DFT results

Crystal, Symmetry, System, Functional, Result, experimental value
V4GaC3, P63/mmc, -, r2SCAN meta-GGA, bulk modulus 237 GPa, -
H1 O3 P1, P21, -, r2SCAN+D4, volume 10.9 Å³/atom, -
H2 Mg1 O2, Pmn21, -, DFT (PBE), magnetic moment 0.00 μB/atom, -
B1 Be1 Li1 O3, P21, -, G0W0 with the Bethe-Salpeter equation (from r2SCAN), energy of the lowest direct exciton by G0W0 and the Bethe-Salpeter equation 10.60 eV; calculated binding energy of the exciton that the optical gap counts 0.99 eV, -
As2 Ba3 S8, C2/c, -, r2SCAN meta-GGA, volume 27.6 Å³/atom, -
Rb2NaMnCl6, P21/c, -, PBE+U, formation energy -1.77 eV/atom, -
Bi2 Mn1 O6 Sr2, Imm2, -, r2SCAN meta-GGA, density 7.02 g/cm³; energy above competing phases 99 meV/atom; cohesive energy 4.66 eV/atom; states at Fermi level 0.10 per eV per atom, -
CoTiVS4, Imma, -, r2SCAN meta-GGA, "lead of the lowest order, collinear or not, over parallel spins 118 meV per magnetic atom", -
Ir1 Nb1 Ni1, Imm2, pair: Ir Ni, "a learned potential, in random cells that it relaxed and DFT didn't", ordering energy by a learned potential 38 meV per atom, -
I2 Sn1, P-3m1, -, HSE06 hybrid DFT, calculated band gap 2.33 eV, I2 Sn1 (C2/m): band gap 2.4 eV
Ba4 O9 Ta2, P-3m1, -, HSE06 hybrid DFT, calculated band gap 4.93 eV, -
Mg1 O12 Rb2 Sb4, C2/m, -, r2SCAN+rVV10, volume 16.6 Å³/atom, -
Hg2 K2 Mn1 S4, C2/c, -, r2SCAN meta-GGA, magnetic moment 0.00 μB/atom, -
Ag1 K1 Mn3 Se4, Cmm2, -, r2SCAN+rVV10, density 4.31 g/cm³; energy above competing phases 44 meV/atom; cohesive energy 3.69 eV/atom, -
KFeF4, R-3m, -, r2SCAN meta-GGA, magnetic moment 0.28 μB/atom, -
Ca1 Cs2 F14 Fe1 Zr2, Amm2, -, r2SCAN+U, formation energy -3.71 eV/atom, -
Ge1 Li5 N3, C2/m, -, DD-r2SCANH with spin-orbit coupling, calculated band gap 4.74 eV, -
BaLaFe7, R-3m, transition: Curie, "PBE force theorem, mean field", mean-field Curie temperature by the force theorem 1446 K, -
Cl6 Cr1 Cs2 In1, Fm-3m, -, r2SCAN+U, formation energy -1.73 eV/atom, -
F12 La1 Sb3, Cm, -, r2SCAN+D3, formation energy -2.95 eV/atom, -
Hg1 Li2 Se4 Te1 Y2, R3m, -, r2SCAN+D4, formation energy -1.52 eV/atom, -
Cs1 Sb1 Se2, C2/c, -, optB86b-vdW, volume 39.6 Å³/atom, Cs1 Sb1 Se2 (P21/c): volume 35.65 Å³/atom (diffraction)
Cr1 O4 Sb1, I41md, -, r2SCAN meta-GGA, largest atomic moment 2.38 μB; magnetisation 0.00 T; lead of parallel spins over the best other order -14 meV per magnetic atom, -
SbSiSeS2, P-1, -, rev-vdW-DF2, density 3.99 g/cm³; energy above competing phases 93 meV/atom, -